Calculated properties

We ran PBEsol on Ruddlesden-Popper Sr2TiO4 (space group I4/mmm) (remark: without LO-TO splitting) and found that its highest zone-center phonon is 557 cm⁻¹. Experimentally, it has a highest zone-centre phonon of 578 cm⁻¹ (powder, Raman). We ran PBEsol on MgO (space group Fm-3m) (remark: without LO-TO splitting) and found that its highest zone-center phonon is 393 cm⁻¹. Experiment gives it a highest zone-centre phonon of 401 cm⁻¹ (rocksalt, powder, IR absorption). When TiNbB (space group P3m1) is calculated with r2SCAN (remark: without LO-TO splitting), the highest zone-center phonon is 578 cm⁻¹. When CaMgSi2O6 (space group R-3) is calculated with PET-OMAD-S (machine-learned potential) (remark: without LO-TO splitting), the highest zone-center phonon is 783 cm⁻¹. Experimentally, CaMgSi2O6 (C2/c) has a highest zone-centre phonon of 1074 cm⁻¹ (powder, FTIR absorption peak). We ran PBEsol on CdMgTe2 (space group R3m) (remark: without LO-TO splitting) and found that its highest zone-center phonon is 249 cm⁻¹. We ran PBEsol on TiWTaAl (space group F-43m) (using the TiWMoAl cell parameters) (remark: without LO-TO splitting) and found that its highest zone-center phonon is 344 cm⁻¹. When InI (space group Cmcm) (under 1 GPa pressure) is calculated with PET-OMAD-S (machine-learned potential) (remark: without LO-TO splitting), the highest zone-center phonon is 98 cm⁻¹. When VTaO4 (space group I-4m2) is calculated with PBEsol (remark: without LO-TO splitting), the highest zone-center phonon is 639 cm⁻¹. We ran PBEsol on tiemannite (HgSe) (under 6 GPa pressure) (remark: without LO-TO splitting) and found that its highest zone-center phonon is 154 cm⁻¹. Experiment gives HgSe (F-43m) at ambient pressure a highest zone-centre phonon of 133 cm⁻¹ (90 K, Raman scattering). When CaGaO (space group P4/nmm) is calculated with SevenNet-l3i5 (machine-learned potential) (remark: without LO-TO splitting), the highest zone-center phonon is 447 cm⁻¹. We ran PBE+D4 on CdCl2 (space group R-3m) (remark: without LO-TO splitting) and found that its highest zone-center phonon is 221 cm⁻¹. We ran PBEsol on MoGe (space group P-6m2) (remark: without LO-TO splitting) and found that its highest zone-center phonon is 307 cm⁻¹. We ran PBEsol on InPd (space group P-6m2) (using the LiPd cell parameters) (remark: without LO-TO splitting) and found that its highest zone-center phonon is 318 cm⁻¹. When SrBi2O6 (space group P-31m) (using the SrSb2O6 cell parameters) is calculated with PBEsol (remark: without LO-TO splitting), the highest zone-center phonon is 615 cm⁻¹. When B2 ZrRu is calculated with PBEsol (remark: without LO-TO splitting), the highest zone-center phonon is 191 cm⁻¹. When In2BPSb2 (space group I-4m2) is calculated with PET-OMAD-S (machine-learned potential) (remark: without LO-TO splitting), the highest zone-center phonon is 481 cm⁻¹.